Computed values

formula & symmetry & case & theory & remark & result & lab value \\
\hline
MgSiN2 & R3m & on the lattice of MgGeN2 & PBEsol & - & G_H 69.97 GPa; Hill Young's modulus E_H 170.2 GPa; single-crystal elastic constant C11 211.1 GPa; single-crystal elastic constant C12 68.67 GPa; single-crystal elastic constant C13 24.99 GPa & unstrained MgSiN2 (Pna21): shear modulus 113 GPa (powder), Young's modulus 281 GPa (powder) \\
ordered Hf0.75Zr0.25O2 & P1, no. 1 & - & SevenNet-0 (machine-learned potential) & - & G_H 87.11 GPa; Hill Young's modulus E_H 222.6 GPa; Poisson's ratio from the Hill-averaged bulk and shear moduli 0.278; v_L (polycrystal) 5.648 km s⁻¹; isotropic aggregate V_S 3.134 km s⁻¹; Debye characteristic temperature from elastic data 456.8 K & - \\
YGa2AlN4 & P-42m & - & PET-OMat-S (machine-learned potential) & - & G_H 58.55 GPa; Hill Young's modulus E_H 155.0 GPa; single-crystal elastic constant C11 207.3 GPa; single-crystal elastic constant C12 119.6 GPa; single-crystal elastic constant C13 115.8 GPa; single-crystal elastic constant C33 202.7 GPa & - \\
cadmium sulphide & P6_3mc, no. 186 & fixed CdSe cell & MACE-MPA-0+D3(BJ) (machine-learned potential) & - & G_H 16.40 GPa; Hill Young's modulus E_H 41.17 GPa; single-crystal elastic constant C11 50.26 GPa; single-crystal elastic constant C12 19.64 GPa; single-crystal elastic constant C13 12.65 GPa; single-crystal elastic constant C33 61.85 GPa & unstrained CdS (P63mc): Young's modulus 45 GPa, C11 90.7 GPa, C13 51 GPa, C33 93.7 GPa (300 K); unstrained CdS (hexagonal, P63mc): shear modulus 15 GPa (293 K, polycrystal average from single-crystal data), C12 58.1 GPa (single crystal) \\
Cd2ZnS3 & I-4m2, no. 119 & - & PET-MAD-S 1.6 (machine-learned potential) & - & G_H 20.42 GPa; Hill Young's modulus E_H 55.41 GPa; single-crystal elastic constant C11 96.73 GPa; single-crystal elastic constant C12 36.58 GPa; single-crystal elastic constant C13 57.00 GPa; single-crystal elastic constant C33 85.15 GPa & - \\
GeC3O8 & C2, no. 5 & - & MACE-MPA-0+D3(BJ) (machine-learned potential) & - & G_H 72.50 GPa; Hill Young's modulus E_H 168.3 GPa; Poisson's ratio from the Hill-averaged bulk and shear moduli 0.161; v_L (polycrystal) 7.081 km s⁻¹; isotropic aggregate V_S 4.502 km s⁻¹; Debye characteristic temperature from elastic data 704.5 K & - \\
half-Heusler LuNiBi & F-43m, no. 216 & - & PET-OMat-S+D3(BJ) (machine-learned potential) & - & G_H 61.52 GPa; Hill Young's modulus E_H 150.6 GPa; single-crystal elastic constant C11 187.1 GPa; single-crystal elastic constant C12 43.00 GPa; single-crystal elastic constant C44 55.37 GPa; Poisson's ratio from the Hill-averaged bulk and shear moduli 0.224 & - \\
ordered GaP0.8As0.2 & R3m, no. 160 & - & PET-OMAD-S (machine-learned potential) & - & G_H 43.53 GPa; Hill Young's modulus E_H 109.5 GPa; single-crystal elastic constant C11 141.8 GPa; single-crystal elastic constant C12 47.22 GPa; single-crystal elastic constant C13 37.20 GPa; single-crystal elastic constant C33 152.0 GPa & - \\
Ti4NbN5 & R-3m, no. 166 & - & SevenNet-0 (machine-learned potential) & - & G_H 118.8 GPa; Hill Young's modulus E_H 311.8 GPa; single-crystal elastic constant C11 435.6 GPa; single-crystal elastic constant C12 178.4 GPa; single-crystal elastic constant C13 225.2 GPa; single-crystal elastic constant C33 363.8 GPa & - \\
Mn2HfTiO6 & R3, no. 146 & - & SevenNet-l3i5 (machine-learned potential) & - & G_H 51.26 GPa; Hill Young's modulus E_H 138.2 GPa; single-crystal elastic constant C11 261.2 GPa; single-crystal elastic constant C12 139.3 GPa; single-crystal elastic constant C13 96.01 GPa; single-crystal elastic constant C33 202.1 GPa & - \\
ordered Ge0.2Si0.8 & C2/m, no. 12 & - & PET-OMat-S (machine-learned potential) & - & G_H 57.17 GPa; Hill Young's modulus E_H 138.9 GPa; Poisson's ratio from the Hill-averaged bulk and shear moduli 0.215; empirically estimated Vickers hardness 8.633 GPa; v_L (polycrystal) 7.332 km s⁻¹; isotropic aggregate V_S 4.420 km s⁻¹ & Ge0.2Si0.8 (alloy, Fd-3m): Young's modulus 141 GPa (polycrystal, n-type, spark plasma sintered, nanoindentation), Poisson's ratio 0.235 (polycrystal, n-type, ball milled and hot pressed), nanoindentation hardness 13.7 GPa (polycrystal, n-type, spark plasma sintered) \\
HfVO4 & Pc, no. 7 & - & MACE-MPA-0 (machine-learned potential) & - & G_H 66.18 GPa; Hill Young's modulus E_H 178.0 GPa; Poisson's ratio from the Hill-averaged bulk and shear moduli 0.345; v_L (polycrystal) 6.152 km s⁻¹; isotropic aggregate V_S 2.993 km s⁻¹; Debye characteristic temperature from elastic data 450.3 K & - \\
CuAu-type In0.5Ga0.5As & - & - & PBE+D3 & doubtful & G_H 29.58 GPa; Hill Young's modulus E_H 75.72 GPa; Poisson's ratio from the Hill-averaged bulk and shear moduli 0.280; empirically estimated Vickers hardness 4.467 GPa; v_L (polycrystal) 4.280 km s⁻¹; isotropic aggregate V_S 2.366 km s⁻¹ & - \\
LiRhIn2 & Fm-3m, no. 225 & - & PET-MAD-S 1.6 (machine-learned potential) & - & G_H 39.16 GPa; Hill Young's modulus E_H 103.3 GPa; single-crystal elastic constant C11 116.3 GPa; single-crystal elastic constant C12 85.12 GPa; single-crystal elastic constant C44 71.28 GPa; Poisson's ratio from the Hill-averaged bulk and shear moduli 0.320 & - \\
V4AlSe8 & F-43m, no. 216 & - & SevenNet-0 (machine-learned potential) & - & G_H 27.40 GPa; Hill Young's modulus E_H 70.38 GPa; single-crystal elastic constant C11 85.18 GPa; single-crystal elastic constant C12 39.03 GPa; single-crystal elastic constant C44 30.73 GPa & - \\
rock salt tin(II) sulfide & - & - & AM05 & - & G_H 33.58 GPa; Hill Young's modulus E_H 84.97 GPa; single-crystal elastic constant C11 151.6 GPa; single-crystal elastic constant C12 14.60 GPa; single-crystal elastic constant C44 19.92 GPa; Poisson's ratio from the Hill-averaged bulk and shear moduli 0.265 & SnS (Pnma): shear modulus 23.11 GPa (polycrystal, 97% dense, ultrasonic speeds), Young's modulus 39.6 GPa (ultrasonic pulse echo), Poisson's ratio 0.37 (ultrasonic pulse echo) \\
Zr8CN7 & C2/m, no. 12 & - & PET-MAD-S 1.6 (machine-learned potential) & - & G_H 140.1 GPa; Hill Young's modulus E_H 344.4 GPa & - \\
Se & Pm-3m & - & SevenNet-l3i5 (machine-learned potential) & - & G_H 10.00 GPa; Hill Young's modulus E_H 28.74 GPa; single-crystal elastic constant C11 99.00 GPa; single-crystal elastic constant C12 66.04 GPa; single-crystal elastic constant C44 7.06 GPa; Poisson's ratio from the Hill-averaged bulk and shear moduli 0.438 & Se (amorphous): shear modulus 3.69 GPa (derived from measured elastic constants), Young's modulus 9.62 GPa, Poisson's ratio 0.343 (ultrasonic) \\
HgBe3S2Se2 & Pmm2, no. 25 & - & PBEsol & - & G_H 40.22 GPa; Hill Young's modulus E_H 103.0 GPa; Poisson's ratio from the Hill-averaged bulk and shear moduli 0.280; v_L (polycrystal) 5.036 km s⁻¹; isotropic aggregate V_S 2.783 km s⁻¹ & - \\
SnGe7 & P-43m & - & PBE & - & G_H 38.78 GPa; Hill Young's modulus E_H 94.11 GPa; single-crystal elastic constant C11 93.16 GPa; single-crystal elastic constant C12 35.53 GPa; single-crystal elastic constant C44 47.30 GPa; Poisson's ratio from the Hill-averaged bulk and shear moduli 0.213 & - \\
CsSnClI2 & Pmmm, no. 47 & - & PET-OMat-S (machine-learned potential) & - & G_H 5.30 GPa; Hill Young's modulus E_H 14.23 GPa; Poisson's ratio from the Hill-averaged bulk and shear moduli 0.343; v_L (polycrystal) 2.331 km s⁻¹; isotropic aggregate V_S 1.140 km s⁻¹; Debye characteristic temperature from elastic data 107.9 K & - \\
aluminum arsenide & Pa-3, no. 205 & - & MACE-MPA-0 (machine-learned potential) & - & G_H 34.55 GPa; Hill Young's modulus E_H 87.51 GPa; energy relative to wurtzite 146.9 meV per atom; Poisson's ratio from the Hill-averaged bulk and shear moduli 0.266; empirically estimated Vickers hardness 5.218 GPa; v_L (polycrystal) 5.289 km s⁻¹ & AlAs (F-43m): shear modulus 42.4 GPa, Young's modulus 116 GPa, Poisson's ratio 0.27, Knoop hardness 5 GPa, longitudinal speed of sound 5.7 km/s (approximate, derived from GaAs/AlAs superlattice line frequencies with elastic model, along growth axis, Raman folded acoustic phonons) \\
CoAgAl & P3m1, no. 156 & - & EAM (force field) & - & G_H 46.48 GPa; Hill Young's modulus E_H 124.9 GPa; single-crystal elastic constant C11 207.4 GPa; single-crystal elastic constant C12 102.8 GPa; single-crystal elastic constant C13 90.72 GPa; single-crystal elastic constant C33 213.1 GPa & - \\
ordered InTe0.5S0.5 & R-3m, no. 166 & - & PET-OMAD-S (machine-learned potential) & - & G_H 17.50 GPa; Hill Young's modulus E_H 47.22 GPa; single-crystal elastic constant C11 75.84 GPa; single-crystal elastic constant C12 43.17 GPa; single-crystal elastic constant C13 41.42 GPa; single-crystal elastic constant C33 68.05 GPa & - \\
ZrTi2MoN4 & P4/mmm, no. 123 & - & MACE-MPA-0 (machine-learned potential) & - & G_H 99.22 GPa; Hill Young's modulus E_H 262.2 GPa; single-crystal elastic constant C11 420.4 GPa; single-crystal elastic constant C12 245.6 GPa; single-crystal elastic constant C13 134.3 GPa; single-crystal elastic constant C33 362.6 GPa & - \\
ordered Ta0.5Nb0.5 & Pm-3m, no. 221 & under 4 GPa pressure & PET-OMat-S (machine-learned potential) & - & G_H 20.81 GPa; Hill Young's modulus E_H 60.26 GPa; single-crystal elastic constant C11 244.4 GPa; single-crystal elastic constant C12 166.9 GPa; single-crystal elastic constant C44 13.36 GPa; Poisson's ratio from the Hill-averaged bulk and shear moduli 0.448 & - \\
Ba2TiPbO6 & Amm2, no. 38 & - & PBEsol & - & G_H 65.59 GPa; Hill Young's modulus E_H 164.5 GPa; Poisson's ratio from the Hill-averaged bulk and shear moduli 0.254; v_L (polycrystal) 5.249 km s⁻¹; isotropic aggregate V_S 3.014 km s⁻¹ & - \\
CoNiC2O6 & R-3, no. 148 & - & PET-OMat-S (machine-learned potential) & - & G_H 67.30 GPa; Hill Young's modulus E_H 170.5 GPa; single-crystal elastic constant C11 270.6 GPa; single-crystal elastic constant C12 87.01 GPa; single-crystal elastic constant C13 66.21 GPa; single-crystal elastic constant C33 159.9 GPa & - \\
ordered Sn0.5Ge2.5Pb2 & I-4, no. 82 & - & PET-OMAD-S (machine-learned potential) & - & G_H 14.60 GPa; Hill Young's modulus E_H 39.32 GPa; single-crystal elastic constant C11 58.44 GPa; single-crystal elastic constant C12 32.98 GPa; single-crystal elastic constant C13 37.04 GPa; single-crystal elastic constant C33 54.38 GPa & - \\
Fe4Co2PtNi & C2/m, no. 12 & - & PET-OMat-S (machine-learned potential) & - & G_H 61.70 GPa; Hill Young's modulus E_H 163.4 GPa; Poisson's ratio from the Hill-averaged bulk and shear moduli 0.324; v_L (polycrystal) 4.795 km s⁻¹; isotropic aggregate V_S 2.448 km s⁻¹; Debye characteristic temperature from elastic data 356.7 K & - \\
fcc copper & - & - & SevenNet-0 (machine-learned potential) & - & G_H 37.85 GPa; Hill Young's modulus E_H 104.3 GPa; single-crystal elastic constant C11 175.8 GPa; single-crystal elastic constant C12 126.6 GPa; single-crystal elastic constant C44 50.50 GPa & shear modulus 47 GPa (298 K), Young's modulus 117 GPa (fcc), C11 168.4 GPa (single crystal, 300 K), C12 121.4 GPa (A1, single crystal, 298 K, adiabatic), C44 75 GPa (single crystal, 300 K) \\
MgCuZn2O4 & Pm, no. 6 & - & MACE-MPA-0 (machine-learned potential) & - & G_H 32.28 GPa; Hill Young's modulus E_H 89.01 GPa; Poisson's ratio from the Hill-averaged bulk and shear moduli 0.379; v_L (polycrystal) 5.878 km s⁻¹; isotropic aggregate V_S 2.596 km s⁻¹; Debye characteristic temperature from elastic data 378.4 K & - \\